Computed values

DFT-PBEsol gives Na3SbS4 (sodium tetrathioantimonate) [I-43m] (-1% uniaxial strain along [111]) a lattice constant a of 7.100 Å, a density of 2.960 g/cm³, a mean distance to the nearest neighbour of 2.557 Å, a shortest distance from Na to its first shell of neighbours of 2.893 Å, a longest distance from Na to its first shell of neighbours of 2.927 Å and a mean transverse strain of 0.469 %. When unstrained Na3SbS4 (I-43m) is measured, a = 7.191 Å (powder XRD).

DFT-PBEsol predicts that Sn3GeTe4 [R3m] (-2.4% uniaxial strain along [11-20]) has a lattice constant a of 8.768 Å, a lattice constant c of 11.01 Å, a density of 6.482 g/cm³, a mean distance to the nearest neighbour of 2.944 Å, a shortest distance from Ge to its first shell of neighbours of 2.847 Å and a longest distance from Ge to its first shell of neighbours of 2.869 Å.

DFT-PBE predicts that GeSi3O8 [P-4m2] has a lattice constant a of 5.359 Å, a lattice constant c of 7.616 Å, a density of 2.163 g/cm³, a mean distance to the nearest neighbour of 1.625 Å, a shortest distance from Ge to its first shell of neighbours of 1.722 Å and a longest distance from Ge to its first shell of neighbours of 1.722 Å.

DFT-PBE predicts that Pb4S2SeTe [P2/m] (-0.5% biaxial strain in the (001) plane) has a lattice constant a of 7.555 Å, a lattice constant b of 4.363 Å, a lattice constant c of 7.630 Å, a density of 7.692 g/cm³, a mean distance to the nearest neighbour of 3.045 Å and a shortest distance from Pb to its first shell of neighbours of 2.992 Å.

DFT-PBE gives the Nd-Co-Al compound Nd2Co3Al5 [Ibam] a lattice constant a of 9.942 Å, a lattice constant b of 12.54 Å and a lattice constant c of 5.587 Å.

DFT-PBEsol gives CoNi5O6 [P-3m1] (+1.2% biaxial strain in the (0001) plane) a lattice constant a of 2.938 Å, a lattice constant c of 14.24 Å, a density of 6.995 g/cm³, a mean distance to the nearest neighbour of 2.067 Å, a shortest distance from Co to its first shell of neighbours of 2.099 Å and a longest distance from Co to its first shell of neighbours of 2.099 Å.

DFT-PBEsol gives RuCo2Si6 (ruthenium cobalt silicide) [Immm] a lattice constant a of 3.770 Å, a lattice constant b of 5.580 Å, a lattice constant c of 11.33 Å, a density of 5.397 g/cm³ and a mean distance to the nearest neighbour of 2.320 Å.

DFT-PBEsol predicts that CoNi3Si8 (cobalt nickel silicide) [C2/m] (-2% biaxial strain in the (100) plane) has a lattice constant a of 12.72 Å, a lattice constant b of 3.717 Å, a lattice constant c of 6.415 Å, a density of 5.109 g/cm³, a mean distance to the nearest neighbour of 2.282 Å and a shortest distance from Ni to its first shell of neighbours of 2.290 Å.

DFT-PBE predicts that the Co-Pd-Ni compound Co3Pd5Ni2 [P3m1] (-1.5% uniaxial strain along [11-20]) has a lattice constant a of 2.689 Å, a lattice constant c of 21.44 Å, a density of 10.33 g/cm³, a mean distance to the nearest neighbour of 2.552 Å, a shortest distance from Pd to its first shell of neighbours of 2.603 Å and a longest distance from Pd to its first shell of neighbours of 2.861 Å.

DFT-PBE gives In2AlGaO6 [R3] (-3% biaxial strain in the (0001) plane) a lattice constant a of 5.107 Å, a lattice constant c of 14.12 Å, a density of 6.596 g/cm³, a mean distance to the nearest neighbour of 1.948 Å, a shortest distance from In to its first shell of neighbours of 2.099 Å and a longest distance from In to its first shell of neighbours of 2.269 Å.

DFT-PBEsol predicts that Sn3Si7 (tin silicide) [R3m] has a lattice constant a of 4.077 Å, a lattice constant c of 50.12 Å, a density of 3.817 g/cm³, a mean distance to the nearest neighbour of 2.456 Å, a shortest distance from Sn to its first shell of neighbours of 2.539 Å and a longest distance from Sn to its first shell of neighbours of 2.599 Å.

DFT-PBEsol predicts that tetragonal lead(II) titanate (+0.5% uniaxial strain along [001]) has a lattice constant a of 3.871 Å, a lattice constant c of 4.227 Å, a density of 7.946 g/cm³, a mean distance to the nearest neighbour of 1.995 Å, a shortest distance from Pb to its first shell of neighbours of 2.493 Å and a longest distance from Pb to its first shell of neighbours of 2.786 Å. As measured, unstrained PbTiO3 (macedonite, tetragonal, P4mm) has a density of 7.82 g/cm³ (natural mineral). As measured, unstrained PbTiO3 (tetragonal, P4mm) has a = 3.897, c = 4.144 Å.